With DFT-PBEsol, we obtain for Sc5In4Ge [P4/mmm] (+1.5% biaxial strain in the (110) plane) an electronic density of states near the Fermi level (within about 0.2 eV) of 1.090 states/eV per atom, an E$_{strained}$ − E$_{unstrained}$ of 3.422 meV/atom and a mean in-plane stress σ$_{∥}$ (positive = tensile) of 1.865 GPa. Calculations on MgLaNi2Al2 [P-3m1] with DFT-r2SCAN yield an electronic density of states near the Fermi level (within about 0.2 eV) of 0.610 states/eV per atom. With HSE03, we obtain for θ-TaN an electronic density of states near the Fermi level (within about 0.2 eV) of 0.023 states/eV per atom. With DFT-r2SCAN, we obtain for tetragonal Mg-Li-Cu compound Mg$_{3}$LiCu$_{2}$ [P4/mmm, #123] (keeping the Mg$_{3}$LiAg$_{2}$ lattice) an electronic density of states near the Fermi level (within about 0.2 eV) of 0.338 states/eV per atom. With DFT-r2SCAN, we obtain for hexagonal barium platinum cobalt antimonide Ba$_{2}$PtCoSb$_{2}$ [P-6m2, #187] an electronic density of states near the Fermi level (within about 0.2 eV) of 0.617 states/eV per atom, a spin polarization near the Fermi level of -68.87 % and a maximum site-projected spin moment of 2.133 Bohr magnetons. With DFT-HSE06, we obtain for tetragonal Ta-Mn-Fe compound Ta$_{5}$Mn$_{4}$Fe [P4/mmm, #123] an electronic density of states near the Fermi level (within about 0.2 eV) of 0.198 states/eV per atom, a spin polarization near the Fermi level of 9.15 % and a maximum site-projected spin moment of 2.126 Bohr magnetons. Calculations on AlB2-type NbB$_{2}$ [P6/mmm, #191] ((10-10) plane strained biaxially by +3.6%) with HSE12s yield an electronic density of states near the Fermi level (within about 0.2 eV) of 0.325 states/eV per atom and a mean Fermi velocity ⟨v$_{F}$⟩ of 9.015 10⁵ m/s. Calculations on monoclinic Sr$_{2}$Ru$_{2}$CP$_{2}$ [C2/m, #12] (keeping the Sr$_{2}$Fe$_{2}$CP$_{2}$ lattice) with MS-B86bl yield an electronic density of states near the Fermi level (within about 0.2 eV) of 0.441 states/eV per atom. Calculations on ErCoC [P42/mmc] (+1.6% uniaxial strain along [100], other dimensions held) with DFT-PBEsol yield an electronic density of states near the Fermi level (within about 0.2 eV) of 1.960 states/eV per atom, a spin polarization near the Fermi level of -76.81 %, a maximum site-projected spin moment of 2.667 Bohr magnetons, an E$_{strained}$ − E$_{unstrained}$ of 4.082 meV/atom and a uniaxial stress σ (positive in tension) of 5.577 GPa. Calculations on rhombohedral tungsten zirconium molybdenum carbide WZr$_{2}$Mo$_{2}$C$_{5}$ [R3m, #160] (keeping the WTi$_{2}$Mo$_{2}$C$_{5}$ lattice) with DFT-PBEsol yield an electronic density of states near the Fermi level (within about 0.2 eV) of 0.477 states/eV per atom. Calculations on tetragonal Mn-Fe-Co-Pd compound MnFe$_{4}$Co$_{2}$Pd [I4/mmm, #139] with HSEsol yield an electronic density of states near the Fermi level (within about 0.2 eV) of 0.361 states/eV per atom, a spin polarization near the Fermi level of -23.78 % and a maximum site-projected spin moment of 3.575 Bohr magnetons. Calculations on rhombohedral niobium vanadium nitride Nb$_{2}$VN$_{3}$ [R32, #155] (uniaxial ε_[1-100] = +2.4%, ε$_{⊥}$ = 0) with MS2 yield an electronic density of states near the Fermi level (within about 0.2 eV) of 0.101 states/eV per atom. Calculations on TaMoN2 [Pmma] with DFT-PBEsol yield an electronic density of states near the Fermi level (within about 0.2 eV) of 0.434 states/eV per atom, a G$_{Hill}$ of 187.6 GPa, a Hill Young's modulus E$_{H}$ of 480.8 GPa, a Poisson's ratio (Voigt–Reuss–Hill average) of 0.281, a longitudinal wave speed c$_{L}$ in a polycrystal of 7.033 km/s and a transverse sound velocity v$_{t}$ of the polycrystalline aggregate of 3.878 km/s. Calculations on tetragonal hafnium zirconium nitride HfZr$_{4}$N$_{5}$ [I4/mmm, #139] ((001) plane strained biaxially by +1.2%) with DFT-PBEsol yield an electronic density of states near the Fermi level (within about 0.2 eV) of 0.332 states/eV per atom, an E$_{strained}$ − E$_{unstrained}$ of 6.282 meV/atom and a mean in-plane stress σ$_{∥}$ (positive = tensile) of 7.107 GPa. With DFT-HSE06, we obtain for monoclinic Au-Ag-Bi compound AuAg$_{2}$Bi$_{4}$ [C2/m, #12] (keeping the AuAg$_{2}$Sn$_{4}$ lattice) an electronic density of states near the Fermi level (within about 0.2 eV) of 0.309 states/eV per atom. With PBEsol+SOC, we obtain for hexagonal close-packed Ni (uniaxial ε_[0001] = +3%, ε$_{⊥}$ = 0) an electronic density of states near the Fermi level (within about 0.2 eV) of 1.982 states/eV per atom, a maximum site-projected spin moment of 0.632 Bohr magnetons and a magnitude of the largest atomic orbital magnetic moment of 0.049 Bohr magnetons. Measurements on unstrained Ni (Fm-3m) find an ordered moment of 0.6 μB (for Ni, reduced to saturation at 0 K). Calculations on orthorhombic scandium silicide Sc$_{2}$Si$_{3}$ [Immm, #71] with DFT-PBEsol yield an electronic density of states near the Fermi level (within about 0.2 eV) of 0.250 states/eV per atom. With DFT-r2SCAN, we obtain for tetragonal Ti$_{2}$MnFeIr$_{2}$Al$_{2}$ [P-4m2, #115] an electronic density of states near the Fermi level (within about 0.2 eV) of 0.423 states/eV per atom, a spin polarization near the Fermi level of -94.96 %, a maximum site-projected spin moment of 1.447 Bohr magnetons and an orbital magnetic moment μ$_{L}$ of the most magnetic species of 0.062 Bohr magnetons. Calculations on orthorhombic Ru-Ni compound Ru$_{4}$Ni [Immm, #71] with DFT-r2SCAN yield an electronic density of states near the Fermi level (within about 0.2 eV) of 0.928 states/eV per atom. Calculations on tetragonal radium chromium sulfide RaCrS$_{2}$ [P4/nmm, #129] ((001) plane strained biaxially by +1.5%) with DFT (LDA) yield an electronic density of states near the Fermi level (within about 0.2 eV) of 0.185 states/eV per atom, a spin polarization near the Fermi level of 51.48 %, a maximum site-projected spin moment of 3.153 Bohr magnetons, a magnetocrystalline anisotropy energy E$_{MCA}$ (positive favors an easy axis) of 0.149 meV/atom, a K$_{u}$ of 1.007 MJ/m³ and an orbital magnetic moment μ$_{L}$ of the most magnetic species of -0.019 Bohr magnetons. Calculations on rhombohedral Pt-Ni-Al compound Pt$_{2}$NiAl$_{4}$ [R-3m, #166] with DFT-PBEsol yield an electronic density of states near the Fermi level (within about 0.2 eV) of 0.407 states/eV per atom, a G$_{Hill}$ of 39.85 GPa, a Hill Young's modulus E$_{H}$ of 110.6 GPa, a C$_{11}$ of 252.9 GPa, a C$_{12}$ of 138.4 GPa and a C$_{13}$ of 108.3 GPa. With DFT-PBEsol, we obtain for Mo4AuGeC2 [P-6m2] (-2.4% uniaxial strain along [11-20]) an electronic density of states near the Fermi level (within about 0.2 eV) of 0.605 states/eV per atom, an E$_{strained}$ − E$_{unstrained}$ of 6.348 meV/atom and a uniaxial stress σ (positive in tension) of -6.120 GPa. With DFT-r2SCAN, we obtain for tetragonal Ti-Ni-Ga compound TiNi$_{2}$Ga [P4/mmm, #123] (keeping the TiNi$_{2}$Al lattice) an electronic density of states near the Fermi level (within about 0.2 eV) of 0.736 states/eV per atom and a mean Fermi velocity ⟨v$_{F}$⟩ of 3.462 10⁵ m/s. Calculations on hexagonal bismuth titanium oxide BiTiO$_{3}$ [P6$_{3}$/mmc, #194] with DFT-r2SCAN yield an electronic density of states near the Fermi level (within about 0.2 eV) of 0.534 states/eV per atom. Calculations on tetragonal W-Ni compound WNi$_{8}$ [I4/mmm, #139] with DFT-PBEsol yield an electronic density of states near the Fermi level (within about 0.2 eV) of 1.216 states/eV per atom, a G$_{Hill}$ of 103.4 GPa, a Hill Young's modulus E$_{H}$ of 272.4 GPa, a C$_{11}$ of 420.2 GPa, a C$_{12}$ of 116.4 GPa and a C$_{13}$ of 208.2 GPa. With DFT-PBEsol, we obtain for orthorhombic potassium lanthanum antimonide KLaSb [Imm2, #44] (at a pressure of 6 GPa) an electronic density of states near the Fermi level (within about 0.2 eV) of 0.635 states/eV per atom. Calculations on Hf2Zr2Al3 [P6/mmm] with LAK yield an electronic density of states near the Fermi level (within about 0.2 eV) of 0.428 states/eV per atom. With mBEEF, we obtain for tetragonal copper zinc lead sulfide Cu$_{2}$ZnPbS$_{4}$ [I-42m, #121] an electronic density of states near the Fermi level (within about 0.2 eV) of 0.266 states/eV per atom. Calculations on tetragonal Pt-Ag-Sn compound Pt$_{4}$Ag$_{3}$Sn [I4/mmm, #139] ((110) plane strained biaxially by +1.2%) with SG4 (remark: doubtful: the k-mesh, or the interpolation on it, may be too coarse) yield an electronic density of states near the Fermi level (within about 0.2 eV) of 0.356 states/eV per atom. With SCAN, we obtain for rhombohedral titanium molybdenum nitride TiMoN$_{2}$ [R-3m, #166] an electronic density of states near the Fermi level (within about 0.2 eV) of 0.517 states/eV per atom and a mean Fermi velocity ⟨v$_{F}$⟩ of 5.352 10⁵ m/s. With optB88-vdW, we obtain for PbSn2ZnTe4 [P4mm] (at 4 GPa) an electronic density of states near the Fermi level (within about 0.2 eV) of 0.198 states/eV per atom. Calculations on tetragonal tungsten arsenide WAs [P4/nmm, #129] with r²SCAN-L yield an electronic density of states near the Fermi level (within about 0.2 eV) of 0.502 states/eV per atom and a mean Fermi velocity ⟨v$_{F}$⟩ of 6.018 10⁵ m/s.